PET-OMat-S (machine-learned potential) gives Ti<sub>3</sub>Al<sub>3</sub>C<sub>5</sub> (P6<sub>3</sub>/mmc, #194) (+1% isotropic strain within the (0001) plane) a volume of 11 Å³ per atom.

SevenNet-l3i5 (machine-learned potential) gives SnGeSi<sub>2</sub>O<sub>8</sub> (Imm2, #44) (+1.2% isotropic strain within the (100) plane) a volume of 10 Å³ per atom.

vdW-DF-C09 predicts that Ag<sub>5</sub>Pb<sub>2</sub>O<sub>6</sub> (P-31m, #162) (-3.6% uniaxial deformation along [0001]) has a volume of 15 Å³ per atom. Measurements on unstrained Ag5Pb2O6 (P-31m) find a volume of 15.03 Å³/atom (diffraction).

GGA-PBE predicts that VCoSi (F-43m, #216) (+3% uniaxial deformation along [001]) has a volume of 13 Å³ per atom. Measurements on unstrained VCoSi (Pnma) find a volume of 12.23 Å³/atom (293 K, diffraction).

DFT-LDA gives ordered CdS<sub>0.8</sub>Se<sub>0.2</sub> (Immm, #71) a volume of 20 Å³ per atom.

GGA-PBEsol predicts that SnO<sub>2</sub> (P6<sub>2</sub>22, #180) has a volume of 23 Å³ per atom. In experiments on SnO2 (P42/mnm), the volume is 11.92 Å³/atom (diffraction).

GGA-PBEsol predicts that Ga<sub>2</sub>InAsSb<sub>2</sub> (P3m1, #156) has a volume of 29 Å³ per atom.

PBE+D3(BJ) predicts that Ca<sub>3</sub>NCl<sub>3</sub> (Pm-3m, #221) (under an applied pressure of 1 GPa) has a volume of 21 Å³ per atom.

GGA-PBE gives CuBiTe2 (P3m1) a volume of 34 Å³ per atom.

r2SCAN meta-GGA predicts that alpha-cristobalite SiO<sub>2</sub> (P4<sub>3</sub>2<sub>1</sub>2, #96) has a volume of 14 Å³ per atom. In experiments on it, the volume is 14.36 Å³/atom (301 K, diffraction).

GGA-PBEsol gives Ba<sub>2</sub>LaAg<sub>5</sub>S<sub>6</sub> (C2/m, #12) a volume of 23 Å³ per atom. Experiment gives Ba2LaAg5S6 (C2/m) a volume of 23.47 Å³/atom (diffraction).

PBE+D3(BJ) predicts that WSTe (R3m, #160) (under an applied pressure of 2 GPa) has a volume of 20 Å³ per atom.

PET-OMAD-S (machine-learned potential) gives C14 SrMg2 (P63/mmc) a volume of 30 Å³ per atom. As measured, it has a volume of 31.40 Å³/atom (diffraction).

GGA-PBEsol gives KCuWN<sub>2</sub> (P-4m2, #115) a volume of 17 Å³ per atom.

GGA-PBEsol predicts that Ru<sub>3</sub>CoAl<sub>6</sub> (P3m1, #156) has a volume of 15 Å³ per atom.

GGA-PBE gives rock-salt CrN (remark: not the ground state) a volume of 9 Å³ per atom. As measured, it has a volume of 8.92 Å³/atom (diffraction).

MACE-MPA-0 (machine-learned potential) predicts that Fe3Co (Pm-3m) has a volume of 12 Å³ per atom.

GGA-PBEsol gives Sc<sub>4</sub>N<sub>3</sub>F<sub>3</sub> (C2, #5) (+2% uniaxial deformation along [100]) a volume of 13 Å³ per atom.

PBE+U gives BiNiWO<sub>6</sub> (C2/m, #12) a volume of 13 Å³ per atom.

GGA-PBEsol predicts that MnCoNi2 (Pmmm) has a volume of 11 Å³ per atom.

GGA-PBE gives GeHf<sub>2</sub>N<sub>4</sub> (P2<sub>1</sub>/m, #11) a volume of 15 Å³ per atom.

CHGNet 0.3.0 (machine-learned potential) predicts that hcp Ag (P63/mmc) has a volume of 18 Å³ per atom. As measured, it has a volume of 17.81 Å³/atom (diffraction).

GGA-PBE gives InAuO (Cmme, #67) a volume of 22 Å³ per atom.

MACE-MPA-0 (machine-learned potential) gives GaAl<sub>4</sub>As<sub>4</sub>P (R3m, #160) a volume of 23 Å³ per atom.